Computed values

compound; space group; theory; result; expt.
orthorhombic Sc-Ir-Al compound Sc2Ir3Al; Cmmm; r2SCAN; resistivity at 300 K 4.9 μΩ cm; -
imiterite (Ag2HgS2); -; rev-vdW-DF2; volume 20.6 Å³/atom; volume 20.34 Å³/atom (diffraction)
rhombohedral calcium mercury oxide (CaHgO2); R-3m; r2SCAN; electronic permittivity by r2SCAN 3.97; -
orthorhombic Ti-V compound TiV3; Cmmm; r2SCAN; formation energy 0.06 eV/atom; -
tetragonal Hf-Zn-Ga compound HfZn2Ga; P4/mmm; r²SCAN+rVV10; volume 15.8 Å³/atom; -
wurtz-stannite Ag2CdSiS4; -; r2SCAN; bulk modulus 61 GPa; -
orthorhombic Sr-Cu-In compound Sr2Cu2In (112); Immm; r2SCAN; work function 2.99 eV; -
tetragonal Th-Mn-Al compound ThMn4Al8; I4/mmm; r2SCAN; "largest atomic moment 2.93 μB; magnetisation 0.00 T; size of the spin polarisation at Fermi level 0.00 %; lead of parallel spins over the best other order -8 meV per magnetic atom"; -